Computed values

thallium chloroplatinate (Fm-3m, no. 225), Fe atom occupying a Pt lattice site, 1-in-4 replacement | SOGGA (remark: doubtful) | theoretical maximum bandgap in the neighbourhood of the Fermi energy: 0.626 eV
Mo2SSe2Te, Sb atom occupying a Se lattice site (site 2 of 2) in a sheet, 1-in-12 replacement | HSE06 | theoretical maximum bandgap in the neighbourhood of the Fermi energy: 1.447 eV | theoretical E_LUMO − E_HOMO: 0.000 eV
LiFeO3 (R-3, no. 148), neutral vacant Li site, 40-atom host supercell | TASK | theoretical maximum bandgap in the neighbourhood of the Fermi energy: 1.499 eV | theoretical E_LUMO − E_HOMO: 0.000 eV
MgScInS4 (Imma, no. 74), Cr atom occupying a Sc lattice site, 1-in-4 replacement | HSE06 | theoretical maximum bandgap in the neighbourhood of the Fermi energy: 1.701 eV | theoretical E_LUMO − E_HOMO: 1.701 eV | net spin magnetisation per cell: 3 μB | largest single-site spin moment (m_max): 2.981 μB
CdSnZnO3 (P21/m), Ga substituting for Zn, 1 in 4 | BLYP+D3 | theoretical maximum bandgap in the neighbourhood of the Fermi energy: 0.495 eV | theoretical E_LUMO − E_HOMO: 0.000 eV
BeCd4S5 (I-4, no. 82), Te atom occupying a S lattice site (next to 4 Cd), 1-in-15 replacement | HSE06 | theoretical maximum bandgap in the neighbourhood of the Fermi energy: 2.432 eV | theoretical E_LUMO − E_HOMO: 2.432 eV
BeZnS2 (Pna21) | HSEsol | theoretical maximum bandgap in the neighbourhood of the Fermi energy: 4.543 eV | theoretical E_LUMO − E_HOMO: 4.543 eV
Ga6AlP7 (R3m, no. 160) | LDA | theoretical maximum bandgap in the neighbourhood of the Fermi energy: 1.482 eV | theoretical E_LUMO − E_HOMO: 1.482 eV
SrSnGeO5 (C2/c, no. 15), Pb atom occupying a Sn lattice site, 1-in-4 replacement | RS-DDH+SOC | theoretical maximum bandgap in the neighbourhood of the Fermi energy: 4.861 eV | theoretical E_LUMO − E_HOMO: 4.861 eV
NaH4O2I (P-1, no. 2), Se atom occupying an I lattice site, 1-in-6 replacement | DD-RSH-CAM (remark: doubtful) | theoretical maximum bandgap in the neighbourhood of the Fermi energy: 4.061 eV
Cd4ZnTe5 (I-4), Se substituting for Te (next to 3 Cd and 1 Zn), 1 in 15 | PBEsol | theoretical maximum bandgap in the neighbourhood of the Fermi energy: 0.698 eV | theoretical E_LUMO − E_HOMO: 0.698 eV [experiment: Cd0.8Zn0.2Te (alloy, F-43m): optical gap 1.57 eV (300 K, transmission cut-on energy, optical transmission)]
β-zinc diphosphide (P21/c, no. 14), B atom occupying a Zn lattice site (site 1 of 2), 1-in-8 replacement | HSE12 (remark: doubtful: the k-mesh, or the interpolation on it, may be too coarse) | theoretical maximum bandgap in the neighbourhood of the Fermi energy: 0.851 eV | net spin magnetisation per cell: 0.500 μB | largest single-site spin moment (m_max): 0.051 μB [experiment: undoped ZnP2 (black modification (type 2), P21/c): band gap 1.6 eV (single crystal, 2 K, from D exciton series, E perpendicular to c)]
GeSi3 (P31m), P substituting for Ge (site 2 of 2), 11.1% P | GFN1-xTB (tight binding) | theoretical maximum bandgap in the neighbourhood of the Fermi energy: 0.359 eV | theoretical E_LUMO − E_HOMO: 0.000 eV
Ga4Al4Te3Se5 (P3m1, no. 156) | HSE06+D3(BJ) | theoretical maximum bandgap in the neighbourhood of the Fermi energy: 1.339 eV | theoretical E_LUMO − E_HOMO: 1.339 eV
tetragonal scheelite BiVO4 (I41/a), Ir substituting for V, 1 in 4 | HSE06 | theoretical maximum bandgap in the neighbourhood of the Fermi energy: 1.639 eV | theoretical E_LUMO − E_HOMO: 1.639 eV | net spin magnetisation per cell: 2 μB | largest single-site spin moment (m_max): 0.858 μB
Ag3NbS2Se2 (Cmm2, no. 35), Mo atom occupying a Nb lattice site, 1-in-4 replacement | HSE06 (remark: doubtful) | theoretical maximum bandgap in the neighbourhood of the Fermi energy: 1.143 eV
Ga2AlSb3 (Cmc21, no. 36), P atom occupying a Sb lattice site (next to 2 Al and 2 Ga), 1-in-24 replacement | LDA | theoretical maximum bandgap in the neighbourhood of the Fermi energy: 0.393 eV | theoretical E_LUMO − E_HOMO: 0.393 eV
tantala (Cmmm, no. 65) | HSE06 | theoretical maximum bandgap in the neighbourhood of the Fermi energy: 3.653 eV | theoretical E_LUMO − E_HOMO: 3.653 eV [experiment: Ta2O5 (Amm2): band gap 4.0 eV (powder, diffuse reflectance)]
MgCd3SeTe3 (Amm2, no. 38) | HSE12 | theoretical maximum bandgap in the neighbourhood of the Fermi energy: 1.938 eV | theoretical E_LUMO − E_HOMO: 1.938 eV
Cu2HgSiSTe3 (Cm), Bi substituting for Hg, 1 in 4 | HSE06 | theoretical maximum bandgap in the neighbourhood of the Fermi energy: 0.692 eV | theoretical E_LUMO − E_HOMO: 0.000 eV
Bi2Sb4S2Te7 (P3m1, no. 156), Cl atom occupying a Te lattice site (site 5 of 7), 1-in-21 replacement | r²SCAN+D3(BJ) | theoretical maximum bandgap in the neighbourhood of the Fermi energy: 0.209 eV | theoretical E_LUMO − E_HOMO: 0.000 eV
ScMnF5 (C2/c, no. 15) | HSE06 | theoretical maximum bandgap in the neighbourhood of the Fermi energy: 5.551 eV | theoretical E_LUMO − E_HOMO: 5.551 eV | largest single-site spin moment (m_max): 4.383 μB
LaMnF5 (C2/c, no. 15), Fe atom occupying a Mn lattice site, 1-in-4 replacement | HSE06 (remark: not the ground state) | theoretical maximum bandgap in the neighbourhood of the Fermi energy: 4.184 eV | theoretical E_LUMO − E_HOMO: 4.184 eV | net spin magnetisation per cell: 19 μB | largest single-site spin moment (m_max): 4.422 μB
Na2PbI4 (Cmmm, no. 65), Sn atom occupying a Pb lattice site, Sn doping level: 12.5% | optB88-vdW | theoretical maximum bandgap in the neighbourhood of the Fermi energy: 2.616 eV | theoretical E_LUMO − E_HOMO: 2.616 eV
strontium oxychloride (P63mc, no. 186) | HSE06 | theoretical maximum bandgap in the neighbourhood of the Fermi energy: 6.104 eV | theoretical E_LUMO − E_HOMO: 6.104 eV
RhPoBr, neutral vacant Po site in a sheet, 36-atom host supercell | HISS | theoretical maximum bandgap in the neighbourhood of the Fermi energy: 1.534 eV | theoretical E_LUMO − E_HOMO: 1.534 eV
silicon dioxide (C2/m, no. 12) | B3PW91 | theoretical maximum bandgap in the neighbourhood of the Fermi energy: 7.977 eV | theoretical E_LUMO − E_HOMO: 7.977 eV [experiment: SiO2 (amorphous, fused silica): band gap 9.0 eV (298 K)]
vanadium(V) oxide (Fdd2, no. 43) | r²SCAN | theoretical maximum bandgap in the neighbourhood of the Fermi energy: 3.193 eV | theoretical E_LUMO − E_HOMO: 3.193 eV [experiment: V2O5 (Pmmn): band gap 2.1 eV]
silver aluminium sulfide (P3m1, no. 156), W atom occupying an Ag lattice site, 1-in-9 replacement | PBEsol (remark: doubtful: the moment doesn't fit the electron count, so bands are partly filled on this k-mesh) | theoretical maximum bandgap in the neighbourhood of the Fermi energy: 0.523 eV | theoretical E_LUMO − E_HOMO: 0.000 eV [experiment: undoped AgAlS2 (I-42d): band gap 3.13 eV (single crystal, room-temperature gap)]
zinc silicate-V (Imma, no. 74), Mg atom occupying a Zn lattice site (site 3 of 3), 1-in-8 replacement | HSE06 | theoretical maximum bandgap in the neighbourhood of the Fermi energy: 4.483 eV | theoretical E_LUMO − E_HOMO: 4.483 eV [experiment: undoped Zn2SiO4 (willemite, R-3): band gap 5.4 eV]
LiLa2RuO6 (C2/m), Re substituting for Ru, 1 in 4 | r²SCAN (remark: not the ground state) | theoretical maximum bandgap in the neighbourhood of the Fermi energy: 0.524 eV | theoretical E_LUMO − E_HOMO: 0.000 eV
BaB2PbO6 (R-3), N substituting for O, 1 in 24 | r²SCAN | theoretical maximum bandgap in the neighbourhood of the Fermi energy: 1.943 eV | theoretical E_LUMO − E_HOMO: 1.943 eV